DFT results

Task: estimate the HSE06 hybrid DFT result for PtCs2Cl2Br2 in No. 25 (-2% (001) biaxial strain).
Answer: mean atomic volume 40.0 Å3/atom

Q: What does DFT (PBEsol) give for Cr3Si-type PtV3 (uniaxial strain ∥ [110]: -0.75%)?
A: The mean atomic volume is 13.4 Å3/atom.
Experimentally, unstrained PtV3 (Pm-3n) has a volume of 13.95 Å³/atom (diffraction).

Task: estimate the SevenNet-0 (machine-learned potential) result for In2BeSiN4 in No. 121.
Answer: mean atomic volume 12.0 Å3/atom

Q: What does r2SCAN meta-GGA give for InGaAl2Sb4 in P-4m2 (at 2 GPa)?
A: The mean atomic volume is 29.6 Å3/atom.

Q: What does PET-OMat-S (machine-learned potential) give for Ni4SrBa in No. 71?
A: The mean atomic volume is 21.2 Å3/atom.

Q: What does MACE-MPA-0 (machine-learned potential) give for CuBa4NaC2O10 in No. 121 (under 12 GPa)?
A: The mean atomic volume is 13.4 Å3/atom.

Task: estimate the DFT (PBEsol) result for φ-In2Ag (under 1 GPa).
Answer: mean atomic volume 21.5 Å3/atom
Experiment gives In2Ag (I4/mcm) at ambient pressure a volume of 22.17 Å³/atom (diffraction).

Task: estimate the r2SCAN meta-GGA result for CdHg2MnS4 in Cm (remark: not the ground state).
Answer: mean atomic volume 24.8 Å3/atom